{"compound": "B2 RuAl", "space_group": "Pm-3m", "system": "neutral Ru-on-Al antisite, 32-atom cell, Al-rich", "method": "r²SCAN", "ΔEf [eV]": 3.98}
{"compound": "Ba2OTe", "space_group": "C2/m", "system": "under +0.75% of biaxial strain in the (11-20) plane (on the ordered crystal's own axes)", "method": "HSE06", "computed largest energy gap near the Fermi level [eV]": 1.732, "computed HOMO-LUMO energy gap ΔEHL [eV]": 1.732, "experiment": "Ba2OTe (P4/nmm): optical gap = 2.93 eV (for light polarised perpendicular to c, at an unstated temperature, by optical absorption, on a thin flake of a single crystal)"}
{"compound": "MgPb3O4", "space_group": "#107", "method": "LDA", "remark": "doubtful: the cell and its end members may not have kept one structure", "mixing energy relative to PbO and MgO in the P4/nmm structure [meV per atom]": 24.47}
{"compound": "ordered In0.5Al0.5", "space_group": "#6", "method": "GGA-PBEsol", "density ρ [g/cm³]": 5.541, "average nearest-neighbor distance [angstrom]": 2.890, "lattice parameter along the a axis [angstrom]": 5.371, "lattice constant b [angstrom]": 3.105, "unit-cell edge length c [angstrom]": 10.47, "conventional-cell β [°]": 103.4}
{"compound": "MgZn2S3", "space_group": "#9", "method": "MACE-MPA-0 (machine-learned potential)", "ΔEf [eV/atom]": -1.01}
{"compound": "NbMn", "space_group": "#65", "method": "GGA-PBEsol", "softest optical mode frequency at q = 0 (negative if unstable) [1/cm]": 192.7}
{"compound": "NiCoB2", "space_group": "#11", "method": "GGA-PBEsol", "electronic density of states near the Fermi level (within about 0.2 eV) [states/eV per atom]": 0.465}
{"compound": "HfSSe", "space_group": "Cm", "system": "sheet, 2 layers", "method": "GGA-PBE", "harmonic mean of the directional hole effective masses [m_0]": 0.216}
{"compound": "titanium disulfide", "space_group": "#164", "system": "isolated sheet, 5 ML", "method": "optB88-vdW", "electron work function [eV]": 5.91}
{"compound": "Ga3AsSb2", "space_group": "P3m1", "method": "GGA-PBEsol", "remark": "doubtful", "electronic density of states near the Fermi level (within about 0.4 eV) [states/eV per atom]": 0.048}
{"compound": "CuPt-ordered Al0.5Ga0.5As(11-20) surface", "system": "4.0 Å thick film", "method": "r²SCAN", "E_vac − E_CBM [eV]": 3.67}
{"compound": "HfSeTe", "space_group": "#156", "method": "GGA-PBE", "electronic density of states near the Fermi level (within about 0.2 eV) [states/eV per atom]": 0.212, "mean Fermi velocity ⟨vF⟩ [10⁵ m/s]": 4.010}
{"compound": "CdHgZnTe3(0 1 0) surface", "space_group": "#44", "system": "9.0 Å thick film", "method": "GGA-PBEsol", "specific surface energy [J/m^2]": 0.25}
{"compound": "α-Sn", "space_group": "Fd-3m", "method": "optB88-vdW", "remark": "doubtful", "electronic density of states near the Fermi level (within about 0.4 eV) [states/eV per atom]": 0.102}
{"compound": "zirconium ditelluride", "space_group": "#164", "system": "ε_biaxial = -0.75%, strain plane (0001)", "method": "PBE+D3(BJ)", "lattice parameter along the a axis [angstrom]": 3.846, "unit-cell edge length c [angstrom]": 6.564, "experiment": "unstrained ZrTe2 (CdI2 type, P-3m1): a = 3.94 Å"}
{"compound": "RuCo4Si10", "space_group": "#12", "system": "palladium dopant on a cobalt site (PdCo) (site 1 of 2), 1/8 substitution", "method": "GGA-PBE", "electronic density of states near the Fermi level (within about 0.4 eV) [states/eV per atom]": 0.393}
{"compound": "BC8 germanium(1 1 0) surface", "system": "7.4 Å layer with hydrogen surface passivation", "method": "GGA-PBEsol", "nucleus-to-nucleus film thickness excluding hydrogen atoms [angstrom]": 7.009, "shortest distance between non-H atoms [angstrom]": 2.411}
{"compound": "cubic zinc telluride(1 1 0) surface", "system": "17.5 Å thick film", "method": "bond-order (force field)", "specific surface energy [J/m^2]": 0.74, "experiment": "surface energy = 0.56 J/m² ((110) face, fracture energy, fracture experiments)"}
{"compound": "MgCdTe2", "space_group": "P-4m2", "method": "GGA-PBEsol", "lattice parameter along the a axis [angstrom]": 4.582, "unit-cell edge length c [angstrom]": 6.445}
{"compound": "CsTlClBr(1 1 0) surface", "space_group": "#99", "system": "3.4 Å thick film", "method": "GGA-PBEsol", "E_vac − E_CBM [eV]": 1.99}
{"compound": "Cd6S5Se", "space_group": "P3m1", "system": "In substituting for Cd (site 3 of 6), 1 in 18", "method": "GGA-PBE", "substitutional energy [eV]": 0.68}
{"compound": "PbSnSTe", "space_group": "#160", "method": "r2SCAN+rVV10", "remark": "doubtful: the gap is so narrow that the bands may be inverted", "harmonic mean of the directional hole effective masses [m_0]": 0.081}
{"compound": "TiMo3S6Se2", "space_group": "Cm", "method": "PBE+D3(BJ)", "lattice parameter along the a axis [angstrom]": 11.18, "lattice constant b [angstrom]": 6.466, "unit-cell edge length c [angstrom]": 6.151, "density ρ [g/cm³]": 5.367, "average nearest-neighbor distance [angstrom]": 2.418, "conventional-cell β [°]": 107.4}
{"compound": "Na2MnCl4(0 1 0) surface", "space_group": "#55", "system": "18.1 Å thick film", "method": "GGA-PBE", "average nearest-neighbor distance [angstrom]": 2.595, "extent of the slab's atomic coordinates along the surface normal [angstrom]": 16.67, "closest atom–atom distance [angstrom]": 2.446}